Calculated properties

Task: estimate the DFT-HSE06 result for TlHgCl3 (space group Pnma, No. 62).
Answer: theoretical band gap 4.08 eV
When it is measured, the band gap is 2.74 eV (single crystal, 292 K, optical absorption edge).

Q: What does DFT-r2SCAN give for BaMn2P2 (space group I4/mmm, No. 139)?
A: The orientation-averaged shear modulus G is 36.4 GPa, the E (polycrystalline average) is 89.6 GPa, the isotropic transverse contraction ratio is 0.232, the elastic stiffness coefficient c11 is 128 GPa, the elastic stiffness coefficient c12 is 14.9 GPa and the elastic stiffness coefficient c13 is 31.3 GPa.

Task: estimate the B3LYP result for manganese germanium diphosphide chalcopyrite (based on the r2SCAN crystal structure).
Answer: theoretical band gap 2.16 eV

Task: estimate the DFT-PBEsol result for Ti2Ga (space group P63/mmc).
Answer: ΔEf -0.44 eV per atom
Experiment gives it a formation enthalpy of -117 kJ/mol, or -0.4042 eV/atom (powder, 298 K, direct synthesis calorimetry).

Task: estimate the HSE06+D3 result for rock-salt rubidium chloride.
Answer: average volume per atom 34.4 A^3/atom
Measurements on it find a volume of 35.63 Å³/atom (diffraction).

Task: estimate the AM05 result for Li3Al2 (space group R-3m, No. 166).
Answer: average volume per atom 15.9 A^3/atom

Q: What does r2SCAN+D3 give for C15 ScCo2?
A: The m_spin(Sc) is 0.42 Bohr magnetons and the m_spin(Co) is 1.50 Bohr magnetons.

Q: What does PBE0 give for double perovskite Ca2AlTaO6?
A: The ΔEf is -3.20 eV per atom.

Q: What does revPBE+D3 give for BaSm2CuO5 (space group Pnma, No. 62)?
A: The static dielectric constant κ is 22.6.
Experimentally, it has a static permittivity of 19.6 (ceramic, at 11.36 GHz).

Task: estimate the rev-vdW-DF2 result for Y5Sn3 (space group P63/mcm).
Answer: ΔEf -0.82 eV per atom
In experiments on it, the formation enthalpy is -582.4 kJ/mol (calorimetry).

Task: estimate the revPBE result for ytterbium telluride (space group Fm-3m, No. 225) (remark: without LO-TO splitting).
Answer: highest optical phonon frequency at Γ 103 1/cm
Experiment gives YbTe (Fm-3m) a zone-centre TO phonon of 98 cm⁻¹ (IR).

Task: estimate the HSE06+D3 result for Pb7O4(BO3)Br3 (space group C2/c, No. 15).
Answer: average volume per atom 20.6 A^3/atom
Measurements on Pb7O4(BO3)Br3 (C2/c) find a volume of 21.17 Å³/atom (293 K, diffraction).

Q: What does r2SCANh give for chalcopyrite CdSiAs2 (space group I-42d)?
A: The average volume per atom is 23.8 A^3/atom.

Task: estimate the RPBE result for copper metaborate CuB2O4.
Answer: optical permittivity ε_opt 5.00

Task: estimate the MS2 result for PdCrO2 (space group R-3m, No. 166).
Answer: cell parameter a 2.912 angstrom and length of lattice vector c 18.139 angstrom
Measurements on it find a = 2.923, c = 18.093 Å (delafossite, 300 K, hexagonal setting, synchrotron X-ray powder diffraction).

Q: What does RPBE give for Rb2In2(Te4O10)(TeO3)2 (space group P-1)?
A: The cell parameter a is 5.942 angstrom, the lattice parameter b is 8.117 angstrom, the length of lattice vector c is 11.540 angstrom, the unit cell angle ∠(b, c) is 79.58 °, the crystallographic angle β is 89.76 ° and the interaxial angle gamma is 73.33 °.

Task: estimate the optB88-vdW result for GdFe3(BO3)4 (space group R32).
Answer: ΔEf -2.31 eV per atom

Task: estimate the r2SCANh result for α-Cs3Sb2Cl9 (space group P321) (on the r2SCAN+rVV10 structure).
Answer: theoretical band gap 2.95 eV
As measured, it has an optical gap of 2.86 eV (single crystal, 295 K, UV-vis absorption edge).

Task: estimate the B3LYP result for Cs2SnP2Se6 (space group P21/c, No. 14) (lattice parameters and atomic positions from r2SCAN+rVV10) (remark: it relaxed far from the starting structure).
Answer: theoretical band gap 3.10 eV
When it is measured, the band gap is 2.06 eV (monoclinic).

Task: estimate the optB88-vdW result for SrBi2Nb2O9 (space group Cmc21).
Answer: theoretical direct gap Eg^dir 2.43 eV
Experiment gives SrBi2Nb2O9 (Cmc21) a band gap of 3.43 eV (powder, UV-visible absorption edge).

Task: estimate the revPBE result for wolframite-type MgWO4 (space group P2/c).
Answer: orientation-averaged shear modulus G 47.2 GPa, E (polycrystalline average) 125 GPa, isotropic transverse contraction ratio 0.327, elastic stiffness coefficient c11 198 GPa, elastic stiffness coefficient c12 73.7 GPa and elastic stiffness coefficient c13 83.2 GPa

Task: estimate the DFT (LDA) result for RbSn2Br5 (space group I4/mcm).
Answer: theoretical direct gap Eg^dir 2.27 eV
Experimentally, RbSn2Br5 (I4/mcm) has a band gap of 3.08 eV (powder, diffuse reflectance).

Q: What does optB88-vdW give for trirutile zinc antimonate?
A: The ΔEf is -1.55 eV per atom.

Q: What does r2SCAN+D3 give for fluorite calcium fluoride?
A: The highest phonon frequency as q → 0 including the nonanalytic term is 481 1/cm and the LO(Γ) frequency is 481 1/cm.
As measured, it has a zone-centre LO phonon of 482 cm⁻¹.

Task: estimate the rev-vdW-DF2 result for Ga4SnS7 (space group Pc).
Answer: ΔEf -0.69 eV per atom

Task: estimate the HSE06 with spin-orbit coupling result for Li2In2SiS6 (space group Cc, No. 9) (based on the r2SCAN crystal structure).
Answer: theoretical direct gap Eg^dir 3.26 eV
When it is measured, the band gap is 3.61 eV (powder).

Q: What does r2SCAN+D3 give for pyrite-type manganese ditelluride (space group Pa-3, No. 205) (remark: D3 may have made this false; in its own antiferromagnetic order)?
A: The net magnetic moment μ is 0.00 Bohr magnetons per atom.

Task: estimate the vdW-DF2 result for cerium hexaboride (space group Pm-3m, No. 221).
Answer: bulk modulus B0 159 GPa
Experimentally, it has a bulk modulus of 166 GPa (CaB6 type).

Task: estimate the vdW-DF2 result for alpha-Na2B4O7 (space group P-1).
Answer: cell parameter a 6.615 angstrom, lattice parameter b 8.722 angstrom, length of lattice vector c 10.594 angstrom, unit cell angle ∠(b, c) 93.41 °, crystallographic angle β 94.73 ° and interaxial angle gamma 90.76 °

Q: What does MACE-MPA-0 (a learned potential that was trained on PBE), at its own relaxed structure and not DFT's give for half-Heusler MnPtSn (space group F-43m)?
A: The ΔEf is -0.35 eV per atom.

Task: estimate the r2SCAN0 result for alpha-diniobium carbide (space group Pnma, No. 62).
Answer: ΔEf -0.73 eV per atom
In the lab, Nb2C (phase not stated) shows a formation enthalpy of -190 kJ/mol (298 K).

Task: estimate the DFT-PBE result for GdPd (space group Cmcm).
Answer: ΔEf -0.87 eV per atom
Measurements on GdPd (Cmcm) find a formation enthalpy of -165 kJ/mol (298 K, high temperature calorimetry).